{"formula": "Ti₁₈S₁₉", "sg": "Cm", "xc": "r2SCAN meta-GGA", "volume [Å³/atom]": 15}
{"formula": "Al₂Re₂W₃Ta₂", "sg": "I4/mmm", "xc": "r2SCAN+rVV10", "volume [Å³/atom]": 16}
{"formula": "CdKCl₃", "sg": "Pnma", "xc": "r2SCAN+rVV10", "volume [Å³/atom]": 25}
{"formula": "BAs3O6", "sg": "P21", "xc": "HSE06 hybrid DFT", "volume [Å³/atom]": 18}
{"formula": "Co₈OsO₃₂S₇", "sg": "Pm", "xc": "r2SCAN+U", "volume [Å³/atom]": 11}
{"formula": "Cu2ZnSiS4", "sg": "Cmcm", "experiment": "Cu2ZnSiS4 (Pmn21): volume 18.26 Å³/atom (296 K, diffraction)", "xc": "r2SCAN meta-GGA", "volume [Å³/atom]": 19}
{"formula": "AlAgCs₂F₆", "sg": "Fm-3m", "xc": "r2SCAN+rVV10", "volume [Å³/atom]": 16}
{"formula": "Zr₂Hf₄BeCl₁₂", "sg": "P1", "xc": "r2SCAN+rVV10", "volume [Å³/atom]": 23}
{"formula": "CsPd15BS2", "sg": "P1", "xc": "r2SCAN meta-GGA", "volume [Å³/atom]": 18}
{"formula": "FeSrO₄", "sg": "P2₁/c", "xc": "r2SCAN+U", "volume [Å³/atom]": 14}
{"formula": "WTl₂O₆", "sg": "P321", "xc": "r2SCAN meta-GGA", "volume [Å³/atom]": 13}
{"formula": "As₆S₅", "sg": "P1", "xc": "r2SCAN+rVV10", "volume [Å³/atom]": 26}
{"formula": "Mn3Co", "sg": "P4/mmm", "xc": "r2SCAN meta-GGA", "volume [Å³/atom]": 13}
{"formula": "IrSc₃", "sg": "Pnma", "xc": "r2SCAN meta-GGA", "volume [Å³/atom]": 21}
{"formula": "ThY₃Ge₃", "sg": "R3c", "xc": "r2SCAN meta-GGA", "volume [Å³/atom]": 25}
{"formula": "V₃Ca₂Sr₃O₁₃", "sg": "P-1", "xc": "r2SCAN+U", "volume [Å³/atom]": 14}